Simulation summary

Crystal	Symmetry	System	Functional	Mean atomic volume [Å³ per atom]	experiment
WVN	P2/m, monoclinic	-	r²SCAN	11.2	-
BaAu2GaGe	I-4m2, tetragonal	-	r²SCAN	23.2	-
GeSi7C8	R3m	-	LDA	10.3	-
NbRu	Cmmm, orthorhombic	-	TM	15.7	NbRu (P4/mmm): volume = 15.21 Å³/atom (diffraction)
LiSnAs	R-3m, rhombohedral	-	LDA	21.1	-
Zn3Cd2S2Te3	Cm, monoclinic	-	Stillinger-Weber (force field)	26.7	-
In3AsS3	Cm, monoclinic	uniaxial strain ε = +4.5% along [001]	r2SCAN+D4	28.3	-
Cd4Zn3S5Te2	R3m, rhombohedral	biaxially strained by +1% in the (0001) plane	r²SCAN	25.6	-